DFT results

| Compound | Space group | System | Functional | Remark | Result | expt. |
|---|---|---|---|---|---|---|
| ZnCu2Ni | P4/mmm, No. 123 | +3% [001] uniaxial strain, lateral dimensions fixed | GGA-PBE | doubtful | Fermi velocity averaged over the Fermi surface 5.734 10⁵ m/s | - |
| MgVAsO6 | Cm | at 1.5 GPa | GLLB-SC | doubtful | electron effective mass 3.22 m_0 | - |
| Zn4CdMgO6 | Cm, No. 8 | - | MACE-MPA-0+D3(BJ) (machine-learned potential) | without LO-TO splitting | highest Γ-point phonon frequency 573 cm^-1 | - |
| Nb2HfCN2 | I4mm, No. 107 | - | LDA | doubtful: it includes the strain energy of another functional's geometry | E_form -1.41 eV/atom | - |
| Al2AsP | P-4m2, No. 115 | - | SCAN | without LO-TO splitting | highest Γ-point phonon frequency 420 cm^-1 | - |
| AgCuIn | I4mm | +0.5% uniaxial strain along [001] | MACE-MPA-0 (machine-learned potential) | - | volume per atom 17.4 Å^3/atom | - |
| TiK4Se4 | P-43m, No. 215 | - | LDA | - | volume per atom 30.0 Å^3/atom | - |
| RbBr (rubidium bromide) | Pm-3m, No. 221 | shear strain of +2.25% between the [001] and [110] directions | LDA | without LO-TO splitting | highest Γ-point phonon frequency 96 cm^-1 | RbBr (Fm-3m): highest zone-centre phonon 88 cm⁻¹ (film, far-infrared transmission) |
| Pb2CaSrO6 | P4/mmm, No. 123 | - | GGA-PBEsol | - | E_form -1.62 eV/atom | - |
| TiVCo2 | Pmm2 | +2.4% biaxial strain in the (001) plane | GGA-PBE | - | lattice parameter a 2.768 Å; b 4.252 Å; lattice parameter c 4.309 Å; crystallographic density D_x 7.093 g/cm^3; mean NN distance 2.485 Å; minimum first-shell distance around Ti 2.481 Å | - |
| Ga3AsSb2 | Imm2 | - | GGA-PBE | - | volume per atom 27.8 Å^3/atom | - |
| Th2PO2I | P4mm, No. 99 | - | r²SCAN | - | elastic tensor component C33 38.78 GPa; elastic tensor component C44 25.18 GPa; ν_H 0.198; longitudinal wave speed c_L in a polycrystal 3.438 km s⁻¹; shear sound speed (polycrystalline) 2.109 km s⁻¹; θ_D^el 245.5 K | - |
| Sn2CoMgH6 | Amm2, No. 38 | - | GGA-PBEsol | - | electronic DOS in a window of about ±0.2 eV centered on the Fermi energy 0.224 states/eV per atom | - |
| TiO2 (titanium dioxide) | P3_221, No. 154 | (0001) biaxial strain, ε = -0.8% | Buckingham (force field) | - | elastic strain energy 0.300 meV per atom; half-trace of the in-plane stress tensor (compression negative) -0.288 GPa | - |
| GeSi2O6 | C222, No. 21 | - | MACE-MPA-0 (machine-learned potential) | - | volume per atom 14.8 Å^3/atom | - |
| LaMn3F15 | R3m | - | PBE+U | - | magnetization M 0.16 μ_B/atom | - |
| Sn3CaBa2O9 | P4/mmm, No. 123 | - | rigid-ion Morse (force field) | - | Hill-averaged shear modulus G_H 90.04 GPa; VRH-averaged elastic modulus E 226.3 GPa; elastic tensor component C11 277.1 GPa; elastic tensor component C12 97.24 GPa; elastic tensor component C13 92.20 GPa; elastic tensor component C33 279.0 GPa | - |
| Ru2CoNi | P2/m | - | RPBE | - | magnetization M 0.39 μ_B/atom | - |
| Zn3CdS2Se2 | R3m, No. 160 | (11-20) biaxial strain, ε = +1.2% | GGA-PBEsol | - | volume per atom 22.4 Å^3/atom | - |
| Ta | Im-3m | at 20 GPa | r²SCAN | - | volume per atom 16.6 Å^3/atom | Ta (Im-3m) at ambient pressure: volume 18.01 Å³/atom (diffraction) |
| Li8Cu3Cr2O10 | P1 | - | PBE+U | - | maximum site-projected spin moment 2.910 μB | - |
| half-Heusler NiTiSi | - | (110) biaxial strain, ε = -3.6% | LDA | - | volume per atom 13.0 Å^3/atom | unstrained NiTiSi (Pnma): volume 13.19 Å³/atom (diffraction) |
| Mo2S3Se | P-3m1, No. 164 | (0001) biaxial strain, ε = +2% | HSE06@PBE | - | calculated energy band gap 0.97 eV | Mo2S3Se (alloy, P63/mmc): optical gap 1.79 eV (1 layer, photoluminescence) |
| ScLuLa2O6 | Pm, No. 6 | - | WC | doubtful: it includes the strain energy of another functional's geometry | E_form -3.58 eV/atom | - |
| BiAlNb | Cc, No. 9 | - | PET-OMat-S (machine-learned potential) | - | E_form 0.07 eV/atom | - |
| PdPtNa4F12 | R-3m, No. 166 | - | PET-MAD-S 1.6 (machine-learned potential) | without LO-TO splitting | highest Γ-point phonon frequency 663 cm^-1 | - |
| InAg5Eu | Pnma, No. 62 | - | PBE+U | - | magnetization M 0.00 μ_B/atom | - |
| Ga4TeSe2S | P3m1, No. 156 | P3m1 chemical order, 12% hetero-pairs | PBEsol+D3(BJ) | - | calculated energy band gap 0.46 eV | - |
| Ni5PtFe4 | P2/m, No. 10 | (100) biaxial strain, ε = -4.5% | GGA-PBEsol | - | distance from nickel to the furthest atom in its first coordination sphere 2.718 Å; relative change in the (100) interplanar spacing 3.855 % | - |
| TlSbTi2O6 | Amm2 | - | GGA-PBEsol | - | lattice parameter a 7.666 Å; b 5.601 Å; lattice parameter c 5.848 Å; crystallographic density D_x 6.849 g/cm^3; mean NN distance 1.972 Å | - |
| Sr2ZrGeO6 | Pmm2 | - | PBE+D3(BJ) | doubtful | mean NN distance 2.099 Å; lattice parameter c 4.042 Å | - |
| Ga2InP3 | P3m1, No. 156 | 8 GPa | GW (G0W0 from PBE) | - | calculated energy band gap 1.86 eV | - |